According to optB88-vdW, rhombohedral BrClLiNa (R3m) has an average volume per atom of 21.5 A^3/atom.

At the GGA-PBE level, monoclinic AlCu3O6Sc2 (C2/m) shows an average volume per atom of 12.1 A^3/atom.

At the PET-OMat-S (machine-learned potential) level, CuSnTeSe (R3m) shows an average volume per atom of 23.6 A^3/atom.

According to PET-OMAD-S (machine-learned potential), trigonal CdHgSe4Zn2 (P3m1) (ordered, space group P3m1, 20% unlike pairs) has an average volume per atom of 25.3 A^3/atom.

At the r²SCAN level, orthorhombic Ag2O3Si (Cmcm) shows an average volume per atom of 14.3 A^3/atom. In experiments on Ag2O3Si (P212121), the volume is 13.35 Å³/atom (diffraction).

At the GGA-PBE level, willemite-II N4Si3 (-0.5% (111) biaxial strain) shows an average volume per atom of 9.7 A^3/atom. When unstrained N4Si3 (P63/m) is measured, the volume is 10.40 Å³/atom (295 K, diffraction).

According to GGA-PBE, tetragonal Ru2TaTi (P4/mmm) has an average volume per atom of 15.3 A^3/atom.

At the GGA-PBEsol level, Mg3SSe2 (P-3m1) shows an average volume per atom of 19.2 A^3/atom.

According to GGA-PBEsol, bcc Hf has an average volume per atom of 21.4 A^3/atom. When Hf (P63/mmc) is measured, the volume is 22.35 Å³/atom (diffraction).

According to PET-OMat-S (machine-learned potential), orthorhombic FeMo2 (Fmmm) (uniaxial strain ∥ [001]: +1%) has an average volume per atom of 14.4 A^3/atom.

At the r²SCAN level, rhombohedral In2O3 (R-3) shows an average volume per atom of 13.5 A^3/atom. As measured, In2O3 (R-3c) has a volume of 12.61 Å³/atom (diffraction).

According to r²SCAN+D3(BJ)-ATM, monoclinic AsIn7P6 (Cm) has an average volume per atom of 25.8 A^3/atom.

At the DFT-LDA level, orthorhombic AlClO (Pmmn) shows an average volume per atom of 14.2 A^3/atom. In experiments on AlClO (Pmmn), the volume is 16.71 Å³/atom (diffraction).

According to PET-MAD-S 1.6 (machine-learned potential), hexagonal FMg2MoN2 (P-6m2) has an average volume per atom of 11.2 A^3/atom.

At the DFT-LDA level, monoclinic GeSi (C2/c) shows an average volume per atom of 21.1 A^3/atom.

At the PET-OMat-S (machine-learned potential) level, monoclinic B4C4CuLi3 (P2/m) shows an average volume per atom of 8.0 A^3/atom.